Task: estimate the r2SCAN+rVV10 result for pyroxene-type BiGaO3.
Answer: atomic volume 13.7 Å³ per atom

In the lab, Sr2CaWO6 (P21/c) shows a band gap of 3.51 eV (double perovskite, powder, optical gap quoted from earlier work).
Task: estimate the PBE0 result for monoclinic Sr2CaWO6.
Answer: theoretical direct gap Eg^dir 5.52 eV, ρ_calc 5.94 g cm⁻³ and ΔE vs. competing phases -43 meV/atom

Q: What does r²SCAN give for the (100) facet of cubic CaYPd6B in F-43m?
A: The specific surface energy is 1.57 J/m^2.

When Hf (P63/mmc) is measured, the Young's modulus is 137 GPa (polycrystal, 298 K). When Hf (hcp, P63/mmc) is measured, the shear modulus is 56 GPa (polycrystal, 298 K).
Task: estimate the r²SCAN result for cubic Hf in P4132.
Answer: shear modulus of elasticity 34 GPa and elastic modulus 92 GPa

Task: estimate the r²SCAN result for the (0001) facet of hexagonal Ta6Sn3C4 in P-6m2.
Answer: specific surface energy 0.08 J/m^2

Q: What does r²SCAN give for NiCu2Au13 in I4/mmm?
A: The ρ_calc is 17.34 g cm⁻³, the ΔE vs. competing phases is 38 meV/atom, the energy of cohesion is 3.54 eV/atom and the total DOS at the Fermi energy is 0.34 per eV per atom.

Q: What does HSE give for K4WO5 in I4?
A: The theoretical direct gap Eg^dir is 4.97 eV.

Q: What does r2SCAN+U give for orthorhombic CsNiO2F in Cmcm?
A: The ρ_calc is 4.68 g cm⁻³, the ΔE vs. competing phases is 212 meV/atom and the total DOS at the Fermi energy is 0.23 per eV per atom.